Calculated properties

crystal & symmetry & case & theory & remark & result & experiment \\
\hline
W2Mo2Si7Ge & I4mm & at 1.5 GPa & r2SCAN & - & change in volume -0.668 % & - \\
monoclinic strontium indium germanide SrInGe & C2/m & - & mBEEF & doubtful: it includes the strain energy of another functional's geometry & formation energy -0.5 eV per atom & - \\
YZrP2 & P4/mmm & - & r2SCAN & - & density 4.918 g/cm³; mean distance to the nearest neighbour 2.723 Å; lattice constant a 3.874 Å; lattice constant c 5.447 Å; mean distance from the P site to its 6 nearest neighbours 2.734 Å & - \\
ZrAuIn & Cmcm & - & PET-OMAD-S (machine-learned potential) & - & lowest optical phonon at the zone centre (negative if imaginary) 73.59 cm⁻¹ & - \\
Al5C3N & P63mc & +1% uniaxial strain along [11-20] & HISS & - & theoretical band gap 1.9 eV & unstrained Al5C3N (alloy, P63/mmc): band gap 2.2 eV \\
tetragonal Zr3GeO8 & I-42m & - & r2SCAN & - & theoretical band gap 4.6 eV & - \\
monoclinic zirconium titanium tin sulfide ZrTi2SnS8 & P2/m & biaxially strained by +1.5% in the (001) plane, cell otherwise fixed & r²SCAN+D3(BJ) & - & theoretical band gap 0.2 eV & - \\
rhombohedral ZnSiAs2 & R3m & at a pressure of 3 GPa & PET-OMat-S (machine-learned potential) & without LO-TO splitting & highest zone-center phonon 436 cm⁻¹ & - \\
SrPbCl2I2 & P-1 & - & vdW-DF-C09 & without LO-TO splitting & highest zone-center phonon 204 cm⁻¹ & - \\
monoclinic ordered W0.75Mo0.25N & Pm & - & r²SCAN+SOC & - & formation energy -0.1 eV per atom & - \\
rhombohedral zinc sulfide ZnS & R3m & at the lattice parameters of ZnSe & PBEsol & without LO-TO splitting & highest zone-center phonon 282 cm⁻¹ & unstrained ZnS (F-43m): highest zone-centre phonon 277 cm⁻¹ (Raman scattering at room temperature) \\
AgZnPO4 & I-4 & - & PBEsol & without LO-TO splitting & highest zone-center phonon 972 cm⁻¹ & - \\
ZnN6 & P21/c & -0.75% uniaxial strain along [010] & PET-OMAD-S+D3(BJ) (machine-learned potential) & - & lowest optical phonon at the zone centre (negative if imaginary) 32.04 cm⁻¹ & - \\
orthorhombic Cu2CdSiS2Te2 & Fmm2 & - & r2SCAN & - & hole mass (harmonic mean over directions) 0.503 m_e & - \\
tetragonal ordered Mg0.6Zn0.4Te & I-4m2 & at the lattice parameters of Cd3Zn2Te5 & PBEsol & - & lowest optical phonon at the zone centre (negative if imaginary) 32.47 cm⁻¹ & - \\
orthorhombic strontium indium gallium silicide Sr4InGa5Si2 & Imm2 & - & PBEsol & - & elastic Debye temperature 299.5 K & - \\